Computed values

Ca2RuO4 in Pbca by r2SCAN+rVV10 => V/N 12.4 Å^3/atom [measured: volume = 12.69 Å³/atom (diffraction)]
As1 Ga7 Se20 in Cm, #8 by rev-vdW-DF2 => V/N 25.3 Å^3/atom
Mg15 Nb32 O96 Zn1 in C2, #5 by r2SCAN => V/N 11.3 Å^3/atom
β-uranium disilicide in P6/mmm, #191 by PBEsol => V/N 17.4 Å^3/atom [measured: volume = 20.08 Å³/atom (diffraction)]
F3 Rb1 Sn1 in R-3, #148 by vdW-DF-cx => V/N 21.2 Å^3/atom [measured: F3 Rb1 Sn1 (P21/c): volume = 20.64 Å³/atom (296 K, diffraction)]
Nb1 Ti2 Zn1 in Fm-3m, #225, NM calculation by r2SCAN => V/N 16.2 Å^3/atom
Sm8Pd7TlSb16 in I-4m2 by PBEsol => V/N 23.5 Å^3/atom
Ba2 Pt1 Te1 in Fm-3m, #225 by r2SCAN => V/N 33.3 Å^3/atom